TlI-type SnS, +2% biaxial strain parallel to (001) by GW (G0W0 from r²SCAN) -> calculated band gap 0.8 eV; vs experiment: unstrained SnS (Pnma): band gap 1.06 eV (single crystal, XPS and inverse photoemission)